Computed values

According to HSEsol, the (001) surface of AgNO3 [#18] (10.2 Å film) has a calculated Eg (direct) of 4.050 eV.

According to WC, Ba2In2O5 [Pmm2] has a calculated largest energy gap near the Fermi level of 0.422 eV and a calculated energy gap between occupied and unoccupied states of 0.422 eV. Experiment gives Ba2In2O5 (Ima2) an optical gap of 2.94 eV (at an unstated temperature, by diffuse reflectance spectroscopy, on a polycrystal).

According to HISS, the (001) surface of FeIr2Ni8 [#12] (10.9 Å film) has a largest local magnetic moment (spin contribution) of 3.317 Bohr magnetons.

At the HLE16 level, PbFe2HfO6 [Amm2] (remark: not the ground state) shows a largest local magnetic moment (spin contribution) of 3.920 Bohr magnetons.

At the PET-OMat-S (machine-learned potential) level, the (100) surface of Ga3Al2P5 [C2] (8.6 Å film) shows an E_surf of 1.19 J m⁻².

According to r2SCAN, a sheet of ordered MoSSe0.5Te0.5 [#8] (2 layers) (remark: doubtful) has a valence band maximum below the vacuum level of 5.82 eV.

At the PBEsol level, Co3PdPtNi3 [#69] shows a magnetic moment of 1.03 Bohr magnetons per atom.

At the HSE06 level, the (010) surface of Na6CdGe2 [C2/m] (10.4 Å film) shows a calculated E_gap of 0.00 eV.

According to HSEsol, ordered SrZn2Ge0.5Si1.5 [#115] has an electronic DOS in a window of about ±0.4 eV centered on the Fermi energy of 0.162 states/eV per atom.

At the r2SCAN level, Ni incorporated on the Ga sublattice in 2H-GaAs (1 in 18) (remark: doubtful: the moment doesn't fit the electron count, so bands are partly filled on this k-mesh) shows a calculated largest energy gap near the Fermi level of 0.443 eV and a calculated energy gap between occupied and unoccupied states of 0.000 eV. In the lab, GaAs (phase not stated) shows a band gap of 1.43 eV (low-temperature grown).

According to rVV10, ordered HfS1.4Se0.6 [#8] has a calculated E_gap of 0.78 eV.

At the vdW-DF3-opt2 level, the (100) surface of Ag2GeSSe2 [#36] (12.1 Å film) (remark: doubtful: it includes the strain energy of another functional's geometry) shows an E_surf of 0.22 J m⁻².

According to r2SCAN+SOC, Sr2P [#227] has an electronic DOS in a window of about ±0.4 eV centered on the Fermi energy of 0.431 states/eV per atom.

According to r2SCAN, the (100) surface of Au3Ag5 [#119] (4.1 Å film) has an electronic DOS in a window of about ±0.2 eV centered on the Fermi energy of 0.308 states/eV per atom.

According to mBEEF, Nb3SnS6 [#182] has an electronic DOS in a window of about ±0.4 eV centered on the Fermi energy of 0.335 states/eV per atom.

At the rMS-RPBEl level, Ti2Rh2ZnCu [#12] (remark: doubtful: it includes the strain energy of another functional's geometry) shows a formation energy per atom of -0.54 eV/atom.